Computed values

## orthorhombic NbMoCu<sub>3</sub>Al<sub>3</sub> [Pmm2, #25], -2.4% uniaxial strain parallel to [001]
DFT-HSE06 results
computed bandgap: 0.00 eV

## trigonal Nb<sub>3</sub>Si<sub>5</sub>C<sub>8</sub> [P3m1, #156], +2.4% strain along [1-100], no Poisson relaxation
DFT-PBEsol results
computed bandgap: 0.00 eV

## Co8P8Te5Se3 [P1]
TPSSh results
computed bandgap: 0.98 eV

## tetragonal NpP<sub>2</sub> [P4/nmm, #129]
DFT-PBEsol results
computed bandgap: 0.00 eV

## orthorhombic CeFeSi<sub>2</sub> [Cmcm, #63]
MGGAC results
computed bandgap: 0.00 eV

## orthorhombic In<sub>7</sub>N<sub>2</sub>PAs<sub>4</sub> [Imm2, #44], under 1.5 GPa
DFT-PBEsol results
computed bandgap: 0.00 eV

## monoclinic Fe<sub>2</sub>Pt<sub>3</sub>Pd<sub>7</sub> [C2/m, #12], shear strain of +1.8% between the [010] and [100] directions
mTASK results
computed bandgap: 0.00 eV

## orthorhombic RePd<sub>5</sub> [Cmmm, #65]
DFT-HSE06 results
computed bandgap: 0.00 eV

## monoclinic Hg<sub>3</sub>Pb<sub>2</sub>S<sub>2</sub>Te<sub>3</sub> [Cm, #8]
DFT-r2SCAN results
computed bandgap: 0.88 eV

## cubic HfTa [Pm-3m, #221], -2.25% (001) biaxial strain, out-of-plane dimension fixed
HSEsol results
computed bandgap: 0.00 eV

## SrIn2O4 [C2/m], on the lattice of SrBi2O4
r2SCAN0 results
computed bandgap: 2.83 eV
experiment: unstrained SrIn2O4 (tunnel structure, Pnma): band gap 3.6 eV

## tetragonal Mn<sub>5</sub>Mo<sub>2</sub> [I4/mmm, #139]
HSE03 results
computed bandgap: 0.00 eV

## monoclinic BaLaAgSe<sub>3</sub> [P2<sub>1</sub>/m, #11]
DFT-HSE06 results
computed bandgap: 1.93 eV

## tetragonal GaAl<sub>4</sub>N<sub>5</sub> [I-4, #82], +1% uniaxial strain parallel to [110]
DFT-HSE06 results
computed bandgap: 4.54 eV

## orthorhombic WMo<sub>3</sub>S<sub>6</sub>Se<sub>2</sub> [Imm2, #44]
GFN1-xTB (tight binding) results
remark: doubtful: it relaxed to a cell whose proportions differ from the given one's by over 8%
computed bandgap: 0.72 eV

## orthorhombic Ba<sub>5</sub>SrTi<sub>4</sub>O<sub>14</sub> [Amm2, #38], under 1.5 GPa
r2SCAN-L results
computed bandgap: 2.05 eV

## rhombohedral CaGe<sub>2</sub>P<sub>2</sub> [R-3m, #166], ε<sub>biax</sub> = -0.8% in the (0001) plane
DFT-HSE06 results
computed bandgap: 0.00 eV

## tetragonal Ge<sub>3</sub>SnSe<sub>2</sub>Te<sub>2</sub> [P4mm, #99]
DFT-r2SCAN results
computed bandgap: 0.44 eV

## hcp Ru, ε<sub>biax</sub> = -1.6% in the (0001) plane
DFT (LDA) results
computed bandgap: 0.00 eV
experiment: unstrained Ru (P63/mmc): band gap 0 eV (a metal, no gap)

## Sc4SnSe3 [Cmmm], -0.75% biaxial strain in the (010) plane
DFT-r2SCAN results
computed bandgap: 0.00 eV

## HfZr3O8 [P1]
HSE06@PBE results
computed bandgap: 5.88 eV

## tetragonal ZrMnPt<sub>2</sub> [I-4m2, #119], ferromagnetic alignment
r2SCAN-L results
computed bandgap: 0.00 eV

## tetragonal Mg<sub>5</sub>Zr<sub>4</sub> [I4/mmm, #139]
DFT-HSE06 results
computed bandgap: 0.00 eV

## rhombohedral Sc<sub>2</sub>SiSe [R-3m, #166], using the Sc<sub>2</sub>SiS cell parameters
optB88-vdW results
computed bandgap: 0.00 eV